PBE0@PBE gives a neutral Mg-on-Zn antisite defect (Mg$_{Zn}$) in MgZnO$_{2}$ in P$\bar{4}$m2 (cell size N$_{atoms}$ = 64) a calculated widest gap near the Fermi level of 4.493 eV and a calculated gap between filled and empty levels of 4.493 eV. In the lab, MgZnO2 (alloy, P63mc) shows a band gap of 4.5 eV (film). DFT (PBEsol) predicts that the (100) surface of KLaTi2O6 in I-42m (10.9 Å film) has an ionization potential of 6.21 eV. DFT (PBEsol) gives Se replacing I (Se$_{I}$) (2-fold site) in TlAg$_{2}$I$_{3}$ in Cmcm (1/12 substitution) a lattice constant a of 10.34 Å, a lattice constant b of 14.13 Å, a lattice constant c of 5.629 Å, a mean distance from the doped site to its 2 nearest neighbours of 2.527 Å and a change in volume per atom of -1.563 %. DFT (PBE) gives neutral N in an interstitial position (N$_{i}$) in HgIn in R$\bar{3}$m (cell size N$_{atoms}$ = 32) (remark: doubtful) a density of states within about 0.4 eV of the Fermi level of 0.398 states/eV per atom. r2SCAN meta-GGA gives Pb replacing Ga (Pb$_{Ga}$) in Ga$_{2}$S$_{2}$Te in I4$_{1}$md (1/12 substitution) a substitution energy of 1.68 eV. optB88-vdW predicts that the AgCu$_{2}$Al$_{3}$ (100) surface in C2 (d$_{slab}$ = 4.5 Å) has a work function of 4.42 eV. PET-OMAD-S (machine-learned potential) gives the (11-20) surface of TaNbN2 in P-6m2 (5.9 Å film) a surface energy of 2.53 J/m². DFT (PBEsol) predicts that the Ge$_{2}$N$_{2}$O (010) surface in Cmc2$_{1}$ (d$_{slab}$ = 11.6 Å) has an ionization potential of 6.66 eV. r2SCAN meta-GGA predicts that a (110) film of Co (about 8 Å thick, with Cu for the outermost Co) has a work function of 4.42 eV. r2SCAN meta-GGA predicts that a thin film exposing the (11$\bar{2}$0) face of SrAlGe (slab thickness of about 11 Å, indexed in the ordered cell, Al atoms nearest the surface replaced with Cu) has a calculated band gap of 0.00 eV. HSE06 hybrid DFT gives SrBaH4 in P4/mmm a calculated widest gap near the Fermi level of 1.600 eV and a calculated gap between filled and empty levels of 1.600 eV. PET-OMat-S (machine-learned potential) gives the V$_{2}$CP MAX phase (11$\bar{2}$0) surface (d$_{slab}$ = 4.6 Å) a surface energy of 2.36 J/m². DFT (PBEsol) predicts that Mo replacing vanadium (Mo$_{V}$) (8-fold site) in Mn5Si3-type V$_{5}$Si$_{3}$ (1/20 substitution) has a density of states within about 0.4 eV of the Fermi level of 0.963 states/eV per atom, a spin polarisation near the Fermi level of 0.09 % and a largest spin moment on one atom of 0.024 μB. DFT (PBE) predicts that the Sc$_{2}$InN$_{3}$ (010) surface in Immm (d$_{slab}$ = 6.9 Å) has an ionization potential of 4.05 eV. PBE+D3 predicts that Si3GeSn2 in P3m1 has a density of states within about 0.4 eV of the Fermi level of 0.048 states/eV per atom. SevenNet-l3i5 (machine-learned potential) predicts that a neutral Sn-on-Ge antisite (site 5 of 5) in SnGe7 in Amm2 (32-atom cell, Sn-rich) has a formation energy of 0.07 eV.